BaZrGe3O9 (P-6c2): theory against experiment

Highest zone-center phonon (calculated without LO-TO splitting). Calculations give 922 cm⁻¹ with r²SCAN. Experiment gives 908 cm⁻¹ (powder, Raman).

Static dielectric constant. Calculations give 10.4 with r²SCAN. Experiment gives 9.45 (polycrystal, microwave resonance).